First-principles data

calcium cyanamide (R-3m), under 8 GPa pressure by r2SCAN => mean atomic volume 13.3 Å^3/atom; vs lab value: CaCN2 (R-3m) at ambient pressure: volume 14.54 Å³/atom (diffraction)
magnesium antimonide (P-3m1), (0001)-plane biaxial strain: +3% by LAK => mean atomic volume 28.1 Å^3/atom; vs lab value: unstrained Mg3Sb2 (P-3m1): volume 26.18 Å³/atom (diffraction)
ε-dititanium nitride (P4_2/mnm) by r2SCAN => mean atomic volume 12.3 Å^3/atom; vs lab value: volume 12.37 Å³/atom (diffraction)
ZrTiN (Pmn21) by PBEsol => mean atomic volume 13.9 Å^3/atom
rutile GeO2 (P42/mnm), -3.6% biaxial strain in the (001) plane by PBE+D3(BJ) => mean atomic volume 9.1 Å^3/atom; vs lab value: unstrained GeO2 (P42/mnm): volume 9.23 Å³/atom (diffraction)
B3 beryllium selenide by PET-OMAD-S+D3(BJ) (machine-learned potential) => mean atomic volume 16.3 Å^3/atom
CaMg2Sb2 (C2/m) by revTPSS => mean atomic volume 28.4 Å^3/atom; vs lab value: CaMg2Sb2 (P-3m1): volume 28.51 Å³/atom (diffraction)
InAl2BN4 (P-42m), [001] axis strained uniaxially by +2% by PET-MAD-S 1.6 (machine-learned potential) => mean atomic volume 10.3 Å^3/atom
indium phosphide, (110)-plane biaxial strain: -2% by Vashishta (force field) => mean atomic volume 24.7 Å^3/atom; vs lab value: unstrained InP (F-43m): volume 25.03 Å³/atom (diffraction)
scheelite-type BaWO4 (I41/a) by LDA => mean atomic volume 15.8 Å^3/atom
AlSb (F-43m) by SCAN => mean atomic volume 29.4 Å^3/atom; vs lab value: volume 28.86 Å³/atom (diffraction)
ordered Mg0.5Zn0.5O (P4/mmm) by rigid-ion Morse (force field) => mean atomic volume 9.3 Å^3/atom
TiIn2 (P4/mmm) by PBEsol => mean atomic volume 23.8 Å^3/atom
Hf2Au (I4/mmm) by PET-OMat-S (machine-learned potential) => mean atomic volume 20.6 Å^3/atom; vs lab value: volume 20.19 Å³/atom (diffraction)
IrAgCu2 (I-4m2) by PBEsol => mean atomic volume 13.4 Å^3/atom
beta-sodium azide, [11-20] axis strained uniaxially by +1% by SevenNet-0 (machine-learned potential) => mean atomic volume 15.3 Å^3/atom